First-principles data

Calculations on trigonal PtPdTe3S in P3m1 with rVV10 yield a ΔEf of -0.31 eV atom⁻¹.

Calculations on monoclinic CsBiN in C2/m with r2SCAN+SOC yield a density of states within about 0.2 eV of the Fermi energy of 0.547 states/eV per atom.

With GGA-PBEsol, we obtain for orthorhombic CdSnAsSb in I212121 a bulk modulus K of 48 GPa.

With r²SCAN, we obtain for tetragonal ordered ZnSn0.5Si0.5As2 in I-42m a lattice constant a of 5.702 Å, a cell length c of 11.43 Å, a D_calc of 5.158 g/cm3, a ⟨dNN⟩ of 2.426 Å and a mean nearest-neighbour (NN) distance of zinc for a coordination number of 4 of 2.442 Å.

With GGA-PBEsol, we obtain for tetragonal Zn2AsBr in I-42d (in the Zn2PBr lattice) (remark: without LO-TO splitting) an ω_max(Γ) of 311 cm-1.

With OFR2, we obtain for orthorhombic Nb2Pd in Fmmm ((100) in-plane biaxial strain of -0.5%) a volume of 16.4 Å^3/atom.

Calculations on monoclinic Al2BiSbTe4 in P2/m (P = 3 GPa) with HSE yield a density of states within about 0.2 eV of the Fermi energy of 0.364 states/eV per atom.

Calculations on CaLaPdAu in F-43m with DFT-LDA yield a density of states within about 0.2 eV of the Fermi energy of 0.590 states/eV per atom and an avg. Fermi velocity vF of 5.816 10⁵ m/s.

Calculations on VRu2Zn in P4/mmm (at 4 GPa) with WC yield a density of states within about 0.2 eV of the Fermi energy of 0.680 states/eV per atom and an avg. Fermi velocity vF of 3.523 10⁵ m/s.

Calculations on tetragonal Ta2NbSb in P42/mmc with PET-MAD-S 1.6 (machine-learned potential) yield a volume of 18.3 Å^3/atom.

With r²SCAN, we obtain for orthorhombic NbTa2Ru3 in Cmmm a mean nearest-neighbour (NN) distance of ruthenium for a coordination number of 8 of 2.771 Å.

Calculations on TiAu4 in I4/m with r²SCAN yield a volume of 17.0 Å^3/atom.

Calculations on rocksalt magnesium selenide (+5.4% shear, axes [110] and [001]) with r²SCAN yield a ⟨dNN⟩ of 2.732 Å, a min. Mg–1NN distance of 2.732 Å and a distance from magnesium to the furthest atom in its first coordination sphere of 2.733 Å.

With WC, we obtain for tetragonal ordered GaP0.25As0.5Sb0.25 in P-4m2 a volume of 23.8 Å^3/atom.

Measurements on unstrained MgSiN2 (Pna21) find a static permittivity of 9.5 (powder). With r²SCAN, we obtain for beta-NaFeO2-type magnesium silicon nitride (under uniaxial strain of +2.4% in the [100] direction) a static dielectric constant κ of 8.4.

With SevenNet-0 (machine-learned potential), we obtain for ScInN2 in P4/nmm a bulk modulus K of 180 GPa.